Calculated properties

Q: What does PET-OMat-S (machine-learned potential) give for trigonal InMnGaF6 (space group P312) (biaxially strained by +3% in the (0001) plane, cell otherwise fixed) (remark: without LO-TO splitting)?
A: The top zone-centre optical mode is 456 cm-1.

Task: estimate the r²SCAN+rVV10 result for fluorite-type iron disilicide.
Answer: V/N 12.7 A^3/atom
Experiment gives FeSi2 (P4/mmm) a volume of 12.88 Å³/atom (diffraction).

Task: estimate the PET-OMAD-S+D3(BJ) (machine-learned potential) result for Al6As5Sb (space group C222) (at 1 GPa).
Answer: direction-averaged lattice contribution to the thermal conductivity at room temperature 32.84 W/(m K) and mean phonon thermal conductivity κ_ph at room temperature, excluding phonon-isotope scattering 33.13 W/(m K)

Q: What does DFT-r2SCAN give for trigonal In2AlN3 (space group P-3m1) (biaxially strained by -1.6% in the (0001) plane)?
A: The strain-induced change in total energy is 9.371 meV atom⁻¹ and the average of the two in-plane principal stresses (tension taken as positive) is -8.288 GPa.

Task: estimate the DFT-HSE06 result for Zr2AuAl3 (space group R-3m).
Answer: near-Fermi-level density of states (DOS, window half-width ≈ 0.2 eV) 0.533 states/eV per atom, Hill shear modulus 89.65 GPa, aggregate Young's modulus Y (VRH) 219.7 GPa, C11 253.8 GPa, C12 63.14 GPa and C13 74.45 GPa

Q: What does DFT-PBEsol give for Sr3Ca3CoCu2Al3 (space group Cm) (at 0.5 GPa)?
A: The lowest zone-center optical phonon frequency (negative if imaginary) is 68.05 cm-1.

Q: What does DFT-r2SCAN give for orthorhombic Ca3GeF2 (space group Cmcm) (at the lattice parameters of Ca3SnF2)?
A: The computed direct gap E_g,dir is 1.096 eV.

Q: What does MS-PBEl give for trigonal BaCa2P2 (space group P-3m1) (+3% [11-20] uniaxial strain)?
A: The V/N is 32.1 A^3/atom.

Task: estimate the DFT-r2SCAN result for rhombohedral GaAlB3N5 (space group R3m) (biaxially strained by +0.75% in the (0001) plane).
Answer: low-frequency dielectric constant 10.1

Q: What does GAM give for orthorhombic BaAgInSn2 (space group Imm2)?
A: The E_form is -0.17 eV per atom.

Q: What does DFT-r2SCAN give for monoclinic La8Se3O (space group Cm)?
A: The V/N is 32.9 A^3/atom.

Q: What does DFT-PBEsol give for HfPdCu4 (space group F-43m)?
A: The Voigt-Reuss-Hill Poisson ratio ν_VRH is 0.325, the longitudinal wave velocity of the polycrystalline aggregate is 4.915 km/s, the S-wave velocity of the polycrystalline material is 2.502 km/s and the elastic-constant Debye temperature T_D is 354.1 K.